SnF4 [I-43m] / LDA / volume: 11.9 Å³/atom; vs experiment: SnF4 (I4/mmm): volume 13.01 Å³/atom (diffraction)